First-principles data

Experiment gives BiVO4 (C2/c) a highest zone-centre phonon of 831 cm⁻¹ (295 K, Raman scattering). LDA gives tetragonal scheelite bismuth vanadate (remark: without LO-TO splitting) an ω_max(Γ) of 826 cm-1. r2SCAN predicts that BaMgZnGa2 (I-4m2) (+2% uniaxial strain along [110]) (remark: without LO-TO splitting) has an ω_max(Γ) of 227 cm-1. r2SCAN predicts that trigonal InGaAl₄P₆ (#156) (-3% biaxial strain parallel to (0001)) (remark: without LO-TO splitting) has an ω_max(Γ) of 496 cm-1. WC predicts that rhombohedral CdAlAsS (#160) (remark: without LO-TO splitting) has an ω_max(Γ) of 407 cm-1.